First-principles data

According to r²SCAN, α-LaS2 (space group P2_1/c, monoclinic) has a hole effective mass along the c axis of 0.31 mₑ, a hole effective mass along b of 0.51 mₑ and a hole effective mass along the a axis of 6.6 mₑ.
At the r²SCAN level, InTi3B (space group Pm-3m, cubic) shows a Ti 3d electron count per atom (filled states) of 2.8, an occupied Ti 3d band center relative to the Fermi level of -1.76 eV, an In 5s electron count per atom (filled states) of 1.2, an occupied In 5s band center relative to the Fermi level of -6.06 eV, an In 5p electron count per atom (filled states) of 2.7 and an occupied In 5p band center relative to the Fermi level of -2.15 eV.
According to r²SCAN, MoCs2I6 (space group Fm-3m, cubic) has a Θ_CW of 200 K.
At the r²SCAN level, Al3InPd4 (space group R-3m, rhombohedral) shows a reflectance dip wavelength of 530 nm and a dip reflectivity R_dip of 26 %.
According to HSE, CdMgS2 (space group I-42d, tetragonal) has a calculated E_g^dir of 3.23 eV and a bandgap calculated with spin–orbit coupling (SOC) of 3.22 eV.
According to r²SCAN, IrMgEu2O6 (space group P2_1/c, monoclinic) has a cell volume per atom of 12 Å³ per atom.
At the r²SCAN+rVV10 level, HgH2SeBr2 (space group Cmc2_1, orthorhombic) shows an effective electron mass in the c direction of 0.34 mₑ, an electron effective mass m_e* along the b direction of 0.39 mₑ and a m_e* along a of 0.49 mₑ.
At the r²SCAN level, LaRh2Sn4 (space group Pnma) shows a La 5d electron count per atom (filled states) of 2.4, an occupied La 5d band center relative to the Fermi level of -2.96 eV, a La 4f electron count per atom (filled states) of 0.2, an occupied La 4f band center relative to the Fermi level of -1.78 eV, a Rh 4d electron count per atom (filled states) of 8.5 and an occupied Rh 4d band center relative to the Fermi level of -2.65 eV.
At the r²SCAN level, shandite-type Sn2Co3S2 shows a J_s of 0.11 T and a spin polarization at the Fermi level of 100 %. In the lab, it shows a saturation moment per atom of 0.1329 μB (shandite, magnetometry).
At the r²SCAN level, ZnTaZr2 (space group Pmmm, orthorhombic) shows an Im ε_inter at ħω = 3 eV of 15 and an Im ε_inter at ħω = 5 eV of 9.7.
At the r²SCAN level, SnPtRhTi (space group I-4m2, tetragonal) shows a N(E_F) of 0.28 per eV per atom.
According to r²SCAN+rVV10, Y3In3USe8 (space group R-3m) has a cell volume per atom of 30 Å³ per atom.
According to r²SCAN+rVV10, MoV2O8 (space group Cmm2, orthorhombic) has a magnitude of C_Q(Mo) of 6.89 MHz and a maximum molybdenum nuclear quadrupole resonance (NQR) frequency of 2.05 MHz.
According to r²SCAN, CuAgZn4 (space group P4/mmm) has a bare conduction-electron plasma energy E_p of 8.78 eV, a lowest bare plasma energy over all polarisations of 8.42 eV, a ħω of the lowest plasmon of 11.93 eV, a plasmonic figure of merit −ε′/ε″ at 633 nm of 0.40, a solar-weighted absorptance of an optically thick sample of 24 % and a daylight transmittance of a 10 nm film of 19 %.
According to r²SCAN, ZnAu6Y2 (space group P-3m1, trigonal) has an Im ε_inter at ħω = 3 eV of 4.0 and an Im ε_inter at ħω = 5 eV of 8.2.
At the HSE level, laurionite-type BaOHCl shows a calculated band gap E_g of 6.6 eV.